DFT results

| Crystal | Symmetry | System | Method | Remark | Result | expt. |
|---|---|---|---|---|---|---|
| NbWSe4 | P-6m2 | neutral Nb-on-W antisite, 24-atom cell | GFN1-xTB (tight binding) | doubtful: it relaxed to a cell whose proportions differ from the given one's by over 8% | electronic DOS in a window of about ±0.4 eV centered on the Fermi energy 0.732 states/eV per atom | - |
| MoVS<sub>4</sub> | P-6m2 | Bi<sub>V</sub>, 1-in-4 replacement | PBE+D3(BJ) | - | electronic DOS in a window of about ±0.4 eV centered on the Fermi energy 0.349 states/eV per atom; total spin moment m<sub>s</sub> of the cell 0.001 μB; maximum atom-resolved spin moment 0.001 μB | - |
| Hf<sub>2</sub>SnS<sub>6</sub> | C2/m | sheet, layer count 2 | PBE+D3(BJ) | - | average nearest-neighbor distance 2.524 Å; geometric thickness (center to center of the outermost atoms) 8.932 Å; mean spacing of neighbouring layers 5.848 Å | - |
| InGaNSb | P3m1 | (11-20) surface, 7.7 Å film | PBE+D3(BJ) | doubtful: it includes the strain energy of another functional's geometry | γ<sub>surf</sub> 0.35 J/m^2 | - |
| beta-NaFeO2-type ZnGeN<sub>2</sub> | - | (100) surface plane, 8.2 Å thick layer | rSCAN | - | calculated smallest valence-to-conduction band gap at the same k-point 1.504 eV | bulk ZnGeN2 (Pna21): band gap 3.4 eV (photoluminescence) |
| ordered In<sub>0.8</sub>Al<sub>0.2</sub>As | Cm | (010) surface plane, 8.6 Å thick layer | DFT (PBEsol) | - | calculated smallest valence-to-conduction band gap at the same k-point 0.928 eV | - |
| ordered Sc<sub>0.8</sub>Al<sub>0.2</sub>N | Immm | - | r2SCAN meta-GGA | - | calculated band gap E<sub>g</sub> 0.62 eV | - |
| Ti2NbVO8 | C222 | - | DFT (PBE) | - | electronic DOS in a window of about ±0.4 eV centered on the Fermi energy 0.380 states/eV per atom; degree of spin polarisation around E<sub>F</sub> 78.06 %; maximum atom-resolved spin moment 1.240 μB | - |
| ordered Sn<sub>0.5</sub>Ge<sub>0.5</sub>Se<sub>0.5</sub>Te<sub>0.5</sub> | R3m | (11-20) surface plane, 8.4 Å thick layer | DFT (PBEsol) | - | valence band maximum below the vacuum level 4.68 eV | - |
| ordered AlP<sub>0.4</sub>As<sub>0.6</sub> | Cm | - | PW91 | - | calculated widest band gap in the vicinity of the Fermi level 1.368 eV; calculated energy of the lowest unoccupied state relative to the highest occupied state 1.368 eV | - |
| ordered GeS<sub>0.5</sub>Se<sub>0.5</sub> | - | sheet | DFT (PBEsol) | - | calculated widest band gap in the vicinity of the Fermi level 1.020 eV; calculated energy of the lowest unoccupied state relative to the highest occupied state 1.020 eV | - |
| hexagonal Ta<sub>2</sub>N | P-31m | - | PET-MAD-S 1.6 (machine-learned potential) | - | E<sub>form</sub> -1.05 eV per atom | formation enthalpy -270.7 kJ/mol (298.15 K, combustion bomb calorimetry) |
| TiPdSi<sub>2</sub> | Pmn2<sub>1</sub> | (010) surface plane, 11.8 Å thick layer | DFT (PBE) | - | γ<sub>surf</sub> 0.75 J/m^2 | - |
| MnRhP<sub>4</sub> | P2/m | H<sub>i</sub><sup>×</sup>, relative to the pure elements, supercell of 24 atoms | DFT-LDA | - | formation energy 0.29 eV | - |
| TaNb<sub>3</sub>PN<sub>3</sub> | Pm | - | revTPSS | doubtful: it includes the strain energy of another functional's geometry | E<sub>form</sub> -0.98 eV per atom | - |
| Ni<sub>2</sub>PClBr<sub>2</sub> | Pmm2 | sheet, 1L | PBE+D3(BJ) | - | magnetic moment 0.18 μ_B/atom | - |